Calculations on HfVO4 (P-4m2) with GGA-PBE yield a ΔHf of -2.76 eV per atom. With GGA-PBEsol, we obtain for TiTaCN (R3m) a ΔHf of -1.23 eV per atom. With r²SCAN, we obtain for Ta3SiC4 (P-43m) (remark: doubtful: it includes the strain energy of another functional's geometry) a ΔHf of 0.00 eV per atom. Calculations on WSn2ReS8 (P3m1) with PBE+D3(BJ) yield a ΔHf of -0.37 eV per atom. With PET-OMat-S (machine-learned potential), we obtain for Ga2AlP3 (Cm) a ΔHf of -0.49 eV per atom. With optB88-vdW, we obtain for HfTi3AlN3 (P-6m2) a ΔHf of -1.77 eV per atom. With GGA-PBE, we obtain for PbZr2CGe2 (I-4m2) (remark: doubtful: it includes the strain energy of another functional's geometry) a ΔHf of 0.04 eV per atom. Calculations on In2Sc3Al3N8 (Pm) with GGA-PBEsol (remark: doubtful: it includes the strain energy of another functional's geometry) yield a ΔHf of -1.36 eV per atom. With SCAN, we obtain for HfNb2CN2 (P3m1) (remark: doubtful: it includes the strain energy of another functional's geometry) a ΔHf of -1.22 eV per atom. With r²SCAN, we obtain for SnHfSiO6 (P2) (remark: doubtful: it includes the strain energy of another functional's geometry) a ΔHf of -2.66 eV per atom. Calculations on Bi2O2Se (I4/mmm) with LDA yield a ΔHf of -0.98 eV per atom. In experiments on it, the formation enthalpy is -438 kJ/mol (give or take 0.035, at 298 K, from decomposition pressures). With revTPSS, we obtain for Pb3ZnSe4 (P3m1) (remark: doubtful: it includes the strain energy of another functional's geometry) a ΔHf of -0.37 eV per atom. Calculations on LaIrSi3 (I4mm) with GGA-PBE yield a ΔHf of -0.86 eV per atom. Calculations on BaIn2Al2 (Imm2) with PBE+D3 (remark: doubtful: it includes the strain energy of another functional's geometry) yield a ΔHf of -0.30 eV per atom. Calculations on HgMgSe2 (P6_3mc) with SevenNet-l3i5+D3(BJ) (machine-learned potential) yield a ΔHf of -0.67 eV per atom. Calculations on HfNb2TiO8 (Pmm2) with optB88-vdW (remark: doubtful: it includes the strain energy of another functional's geometry) yield a ΔHf of -3.10 eV per atom. With GGA-PBE, we obtain for Sn6C5Ge (P3m1) (remark: doubtful: it includes the strain energy of another functional's geometry) a ΔHf of 0.88 eV per atom. Calculations on α-quartz GeO2 (P3_121) with GGA-PBE yield a ΔHf of -1.61 eV per atom. Measurements on it find a formation enthalpy of -131.7 kcal/mol (quartz type). With GGA-PBEsol, we obtain for Ni5Cu3Sn4 (P3m1) a ΔHf of -0.10 eV per atom. Calculations on antiperovskite Sc3BIn (Pm-3m) with GGA-PBE yield a ΔHf of -0.42 eV per atom. With GGA-PBEsol, we obtain for KCa4AsO3 (P-6m2) (remark: doubtful: it includes the strain energy of another functional's geometry) a ΔHf of -1.96 eV per atom. With GGA-PBEsol, we obtain for Ba3WSe6 (Fm-3m) a ΔHf of -1.06 eV per atom. With PET-MAD-S 1.6 (machine-learned potential), we obtain for ScGaAl2S6 (R3) a ΔHf of -1.30 eV per atom. Calculations on hexagonal MoSi2 with GGA-PBE yield a ΔHf of -0.47 eV per atom. Measurements on MoSi2 (I4/mmm) find a formation enthalpy of -31 kcal/mol (298 K). With PW91, we obtain for BaZrPCl (R3m) a ΔHf of -1.43 eV per atom. With GGA-PBEsol, we obtain for ScZnGe (P-62m) a ΔHf of -0.57 eV per atom. With GGA-PBEsol, we obtain for MoPdSi2 (P2_1) a ΔHf of -0.49 eV per atom. Calculations on GeHfO4 (P321) with MACE-MPA-0 (machine-learned potential) yield a ΔHf of -2.58 eV per atom. With MACE-MPA-0 (machine-learned potential), we obtain for N-phase NaNbO3 a ΔHf of -2.59 eV per atom. Experiment gives NaNbO3 (Pbcm) a formation enthalpy of -1315.9 kJ/mol (298 K). Calculations on MgCo3O4 (Amm2) with r²SCAN (remark: not the ground state) yield a ΔHf of -1.55 eV per atom. With GGA-PBEsol, we obtain for SnPb3Te4 (R3m) a ΔHf of -0.35 eV per atom. Calculations on TaSnPtS6 (P3m1) with rev-vdW-DF2 yield a ΔHf of -0.69 eV per atom.